Computed values

When 14H-SiC (space group P3m1) (-0.8% biaxial strain in the (0001) plane) is calculated with DFT (PBEsol), the atomic volume is 10.2 Å³/atom. Measurements on unstrained SiC (P3m1) find a volume of 10.35 Å³/atom (diffraction).
When TaNb2P3 (space group Immm, no. 71) is calculated with r2SCAN meta-GGA, the atomic volume is 16.3 Å³/atom.
When MoSi2-type Cr2Al (-1% uniaxial strain along [110]) is calculated with DFT (PBEsol), the atomic volume is 12.2 Å³/atom.
We ran PET-OMAD-S (machine-learned potential) on Cu2GaBS4 (space group I-4, no. 82) and found that its atomic volume is 15.9 Å³/atom.
We ran PBE+D3(BJ) on GaBNSb (space group P-6m2, no. 187) and found that its atomic volume is 17.2 Å³/atom.
We ran PET-MAD-S 1.6 (machine-learned potential) on cubic perovskite CsSnF3 and found that its atomic volume is 21.1 Å³/atom. In experiments on CsSnF3 (P21/c), the volume is 22.72 Å³/atom (296 K, diffraction).
We ran DFT (PBEsol) on FeNi2 (space group I4/mmm, no. 139) (+0.8% biaxial strain in the (001) plane) and found that its atomic volume is 10.7 Å³/atom.
We ran MACE-MPA-0 (machine-learned potential) on Cd5S2SeTe2 (space group R3m, no. 160) (+1% biaxial strain in the (0001) plane) and found that its atomic volume is 31.6 Å³/atom.
We ran RPBE on merenskyite (PdTe2) (+1.2% biaxial strain in the (0001) plane) and found that its atomic volume is 26.3 Å³/atom. In experiments on unstrained PdTe2 (P-3m1), the volume is 23.90 Å³/atom (113 K, diffraction).
We ran DFT (PBEsol) on Zr4Al3C6 (space group P6_3/mmc, no. 194) (at 5 GPa) and found that its atomic volume is 11.9 Å³/atom.
When HfVO4 (space group P-4m2, no. 115) is calculated with DFT (PBEsol), the atomic volume is 10.0 Å³/atom.
When Fe (space group I4/mmm, no. 139) is calculated with PET-OMat-S (machine-learned potential) (remark: doubtful), the atomic volume is 10.3 Å³/atom. In the lab, Fe (Im-3m) shows a volume of 11.84 Å³/atom (diffraction).
We ran PET-OMAD-S (machine-learned potential) on YSc5N6 (space group P-3m1, no. 164) and found that its atomic volume is 11.6 Å³/atom.
When CoNi3Si4 (space group Pm) is calculated with PET-OMAD-S (machine-learned potential), the atomic volume is 11.7 Å³/atom.
We ran SevenNet-l3i5 (machine-learned potential) on CdHgZnTe3 (space group Imm2, no. 44) and found that its atomic volume is 34.2 Å³/atom.
We ran rev-vdW-DF2 on α-AsS and found that its atomic volume is 24.4 Å³/atom. In experiments on AsS (P21/c), the volume is 24.98 Å³/atom (293 K, diffraction).
When Pb4S2SeTe (space group R3m, no. 160) (-2% biaxial strain in the (0001) plane) is calculated with MACE-MPA-0 (machine-learned potential), the atomic volume is 29.4 Å³/atom.
We ran WC on Ge5S2Se3 (space group Immm, no. 71) (at 0.5 GPa) and found that its atomic volume is 21.1 Å³/atom.
We ran DFT (PBE) on InSe (space group Pnnm, no. 58) (remark: doubtful: it relaxed to a cell whose proportions differ from the given one's by over 8%) and found that its atomic volume is 28.4 Å³/atom.
When L10 FePd (space group P4/mmm, no. 123) (spins ferromagnetic) is calculated with DFT (PBE), the atomic volume is 13.9 Å³/atom.
We ran SevenNet-l3i5 (machine-learned potential) on Re3Mn3In2C2 (space group P4mm, no. 99) (remark: not the ground state) and found that its atomic volume is 13.6 Å³/atom.
When Rb3Sb (space group Fm-3m) (at 2 GPa) is calculated with PET-OMat-S+D3(BJ) (machine-learned potential), the atomic volume is 37.2 Å³/atom.
We ran DFT (PBEsol) on InB4P5 (space group Cm) and found that its atomic volume is 13.6 Å³/atom.
We ran MACE-MPA-0 (machine-learned potential) on CuCo2O4 spinel and found that its atomic volume is 9.8 Å³/atom.
When InSbO2Te2 (space group Cmmm) is calculated with DFT (PBE), the atomic volume is 23.4 Å³/atom.
We ran r2SCAN meta-GGA on MgCdHgSe3 (space group P3m1, no. 156) (+0.8% biaxial strain in the (11-20) plane) and found that its atomic volume is 28.5 Å³/atom.
We ran DFT (PBE) on SiSe2 (space group P6222) and found that its atomic volume is 32.6 Å³/atom. Measurements on SiSe2 (Ibam) find a volume of 28.25 Å³/atom (diffraction).
We ran DFT (PBEsol) on Sc2InGaAl2N6 (space group C2, no. 5) (C2 order with 71% unlike pairs) and found that its atomic volume is 10.3 Å³/atom.
We ran DFT (PBE) on Ni4AgCuSn2 (space group R-3m, no. 166) (+2.25% uniaxial strain along [0001]) and found that its atomic volume is 14.5 Å³/atom.
When Na2O (space group P6_3/mmc, no. 194) (at 0.5 GPa) is calculated with MACE-MPA-0+D3(BJ) (machine-learned potential), the atomic volume is 12.5 Å³/atom. Experiment gives Na2O (Fm-3m) at ambient pressure a volume of 14.25 Å³/atom (diffraction).
When ZnCdHg2S2Te2 (space group P3m1, no. 156) is calculated with Stillinger-Weber (force field), the atomic volume is 27.8 Å³/atom.
We ran RPBE on InBiFe2O6 (space group R3, no. 146) and found that its atomic volume is 12.6 Å³/atom.